First-principles data

Formula, Symmetry, System, Functional, Remark, Maximum zone-center phonon frequency (no LO-TO splitting) [cm^-1], measured
Ba2ZrPbO6, I4/m, -, SevenNet-l3i5 (machine-learned potential), without LO-TO splitting, 705, -
PbSi5N8, R-3m, -, PET-OMat-S (machine-learned potential), without LO-TO splitting, 853, -
InGa3As4, Amm2, "+4.5% biaxial strain in the (001) plane, other dimensions held", SevenNet-0 (machine-learned potential), without LO-TO splitting, 200, -
TaSi2CGe2, P3m1, -, PET-OMat-S (machine-learned potential), without LO-TO splitting, 690, -
SbNbO4, Cmmm, at 12 GPa, PET-OMat-S (machine-learned potential), without LO-TO splitting, 617, -
Mg4S2SeTe, P3m1, -, r²SCAN, without LO-TO splitting, 392, -
ZnHgSeTe, R3m, -, PET-OMat-S (machine-learned potential), without LO-TO splitting, 162, -
lanthanum carbide, I4/mmm, on the lattice of YC2, MACE-MPA-0 (machine-learned potential), without LO-TO splitting, 1717, -
2H-TaS2, P63/mmc, -, r2SCAN+rVV10, without LO-TO splitting, 405, "highest zone-centre phonon = 400 cm⁻¹ (2H, Raman spectroscopy)"
TiTaRuCu, F-43m, -, r²SCAN, without LO-TO splitting, 232, -
Cs2SnPbBr3Cl3, Pmmm, -, MACE-MPA-0 (machine-learned potential), without LO-TO splitting, 260, -
ZrSi4C5, R3m, -, PET-OMAD-S (machine-learned potential), without LO-TO splitting, 880, -
SnGeSe2, -, "freestanding sheet, +2% biaxial strain in its plane", GGA-PBEsol, without LO-TO splitting, 228, -
ZrHfSi2, Pmmm, -, PET-OMAD-S (machine-learned potential), without LO-TO splitting, 348, -
niobium(IV) carbide, Fm-3m, on the lattice of ZrC, PET-OMAD-S (machine-learned potential), without LO-TO splitting, 382, "unstrained NbC (Fm-3m): zone-centre TO phonon = 17 THz (zone-centre optical mode, TO and LO not distinguished)"
2H-SiGe, -, -1.5% uniaxial strain along [11-20], GFN1-xTB (tight binding), without LO-TO splitting, 340, "Si0.5Ge0.5 (diamond-type random alloy, Fd-3m): highest zone-centre phonon = 490 cm⁻¹ (film, 300 K, Raman scattering)"
Zn2PI, R3m, -, PET-MAD-S 1.6+D3(BJ) (machine-learned potential), without LO-TO splitting, 367, -
LaRu3Si2, P6/mmm, +3% uniaxial strain along [0001], GGA-PBE, without LO-TO splitting, 384, -
1T-titanium(IV) selenide, -, -, r2SCAN+rVV10, without LO-TO splitting, 304, -
marcasite-type ruthenium diantimonide, Pnnm, +1.2% biaxial strain in the (001) plane, vdW-DF-C09, without LO-TO splitting, 236, -
ScInN2, P4/mmm, -, GGA-PBEsol, without LO-TO splitting, 507, -
NiAg3, Pm-3m, -, PET-OMat-S (machine-learned potential), without LO-TO splitting, 185, -
Ir2Pd, I4/mmm, -0.8% biaxial strain in the (001) plane, PET-OMat-S (machine-learned potential), without LO-TO splitting, 192, -
WMo, Cmmm, -1% biaxial strain in the (100) plane, PET-OMat-S (machine-learned potential), without LO-TO splitting, 251, -
K5AgS3, P-62m, -, SevenNet-l3i5 (machine-learned potential), without LO-TO splitting, 238, -
SrSn2, P6/mmm, -, GGA-PBEsol, without LO-TO splitting, 152, -
cubic perovskite potassium magnesium hydride, -, -0.75% biaxial strain in the (001) plane, GGA-PBE, without LO-TO splitting, 1191, -
Cu2GaAlO4, P-3m1, -, LDA, without LO-TO splitting, 799, -
Mg3ZnO4, P2_1/m, -, GGA-PBE, without LO-TO splitting, 622, -
2H-carborundum, -, +0.75% biaxial strain in the (0001) plane, GGA-PBE, without LO-TO splitting, 806, "unstrained SiC (3-layer polytype, F-43m): highest zone-centre phonon = 795 cm⁻¹ (Raman)"
Sc2GaN3, Immm, -, GGA-PBEsol, without LO-TO splitting, 595, -
YSi2NbO8, I-4m2, -, MACE-MPA-0+D3(BJ) (machine-learned potential), without LO-TO splitting, 1014, -